compound & symmetry & case & functional & remark & result & expt. \\
\hline
Be2ZnCl6 & No. 21 & - & GLLB-SC & - & calculated band gap 7.79 eV & - \\
TaPtSe4 & No. 12 & at 2 gigapascals & PBE+D3(BJ) & - & density of states N(E) averaged over approximately EF ± 0.2 eV 0.563 states/eV per atom & - \\
Y2Sc2AlN5 & R3m & - & PET-OMAD-S (machine-learned potential) & - & ΔHf -1.75 eV/atom & - \\
Sc2O2Se & I4/mmm & at 3 GPa & WC & - & V/N 14.0 A^3/atom & - \\
Ca2NH & No. 164 & - & DFT (LDA) & - & ΔHf -1.17 eV/atom & - \\
AuInSn & No. 38 & -2% [001] uniaxial strain & DFT (LDA) & - & density of states N(E) averaged over approximately EF ± 0.4 eV 0.386 states/eV per atom & - \\
LiErV3O8 & No. 156 & - & PBE+U & - & a-axis length 5.882 angstrom; lattice parameter c 4.942 angstrom & - \\
AlBN2 & No. 160 & -0.5% (0001) biaxial strain & DFT (LDA) & - & calculated band gap 3.00 eV & - \\
MoN & P63/mmc & - & PET-OMat-S (machine-learned potential) & - & bulk modulus K 356 GPa & MoN (hexagonal delta, P63mc): bulk modulus 335 GPa (powder, synchrotron XRD in diamond-anvil cell) \\
ordered W0.5Mo0.5O3 & No. 11 & +3% equibiaxial strain in (001), other strain components zero & PBE0@PBE & - & calculated smallest valence-to-conduction band gap at the same k-point 4.752 eV & - \\
YScBN3 & No. 156 & - & DFT (r2SCAN) & - & CBM effective mass 0.33 m₀ & - \\
ZrTiInN & P-6m2 & -2.25% biaxial strain in the (0001) plane & DFT-PBE & - & V/N 15.6 A^3/atom & - \\
Ti3W4 & No. 69 & -1.6% [001] uniaxial strain & DFT-PBE & - & longest Ti bond length in the first coordination shell 3.337 angstrom; mean strain normal to the load axis 0.517 % & - \\
Ca2AsCl & No. 156 & +1.5% (0001) biaxial strain & PET-MAD-S 1.6 (machine-learned potential) & - & strain energy 2.800 meV/atom; avg. in-plane stress (+ = tension) 0.980 GPa & - \\
ordered Hf0.5Zr0.5Se2 & - & two-dimensional (2D) nanosheet, uniaxial ε = +1% along the shortest lattice translation & rVV10 & - & ionization potential 5.47 eV & - \\
CsRbSnCl6 & F-43m & - & DFT (LDA) & - & CBM effective mass 0.40 m₀ & - \\
ordered Ge0.75Si0.25O2 & No. 65 & +1.5% equibiaxial strain in (100), other strain components zero & DFT-PBE & - & static εr 16.4 & - \\
Ga2Te3 & - & two-dimensional (2D) nanosheet & DFT-PBEsol & - & density of states N(E) averaged over approximately EF ± 0.2 eV 0.455 states/eV per atom & - \\
HfZr4O10 & R-3m & - & MACE-MPA-0 (machine-learned potential) & - & ΔHf -3.49 eV/atom & - \\
ordered CuIn0.5Al0.5O2 & No. 12 & -0.5% [100] uniaxial strain & DFT-PBEsol & - & longest Al bond length in the first coordination shell 1.971 angstrom & - \\
CoAg & No. 65 & - & DFT-PBEsol & - & a-axis length 2.789 angstrom; b-axis lattice constant 4.410 angstrom; lattice parameter c 4.507 angstrom; mass per unit volume 9.994 g/cm³; mean nearest-neighbor separation 2.609 angstrom & - \\
TiSiO4 & Pmma & - & DFT-PBE & - & V/N 20.8 A^3/atom & - \\
MgCdZnSe3 & No. 156 & - & DFT-PBEsol & doubtful & mean high-frequency relative permittivity 6.654; zero-frequency electronic refractive index (directional average) 2.580 & - \\
SiO2 & C2 & +1% biaxial strain in the (001) plane & DFT (LDA) & - & V/N 16.7 A^3/atom & unstrained SiO2 (P3221): volume 12.55 Å³/atom (diffraction) \\
NbCoB & No. 189 & - & PET-OMat-S (machine-learned potential) & without LO-TO splitting & top zone-centre optical mode 525 cm^-1 & - \\
hcp Y & No. 194 & - & MACE-MPA-0 (machine-learned potential) & - & frequency of the lowest Γ-point optical mode (negative values denote imaginary frequencies) 89.83 cm^-1 & - \\
ordered Sn0.25Ge0.5Si0.25O2 & No. 47 & - & rigid-ion Morse (force field) & without LO-TO splitting & top zone-centre optical mode 972 cm^-1 & - \\
CuNiAuZn & No. 216 & - & DFT-PBEsol & - & V/N 13.1 A^3/atom & - \\
ordered Mg0.5Zn0.5O & No. 156 & - & GW (G₀W₀@LDA) & - & calculated smallest valence-to-conduction band gap at the same k-point 3.734 eV & Mg0.5Zn0.5O (alloy, P63mc): band gap 4.5 eV (film) \\
MnFe2 & P-3m1 & -2% biaxial strain in the (0001) plane & DFT-PBEsol & - & a-axis length 3.847 angstrom; lattice parameter c 4.867 angstrom; mass per unit volume 8.870 g/cm³; mean nearest-neighbor separation 2.360 angstrom; distance from manganese to the closest atom in its first coordination shell 2.357 angstrom; longest Mn bond length in the first coordination shell 2.451 angstrom & - \\
Ta2O5 & No. 8 & sheared by +4.5% between the [010] and [001] axes & HSE06@PBE & - & calculated band gap 4.96 eV & Ta2O5 (phase not stated): band gap 4.0 eV (n-type) \\
Nb3Sb & No. 223 & +1.6% [001] uniaxial strain, lateral dimensions fixed & DFT-PBE & doubtful & density of states N(E) averaged over approximately EF ± 0.2 eV 0.498 states/eV per atom & - \\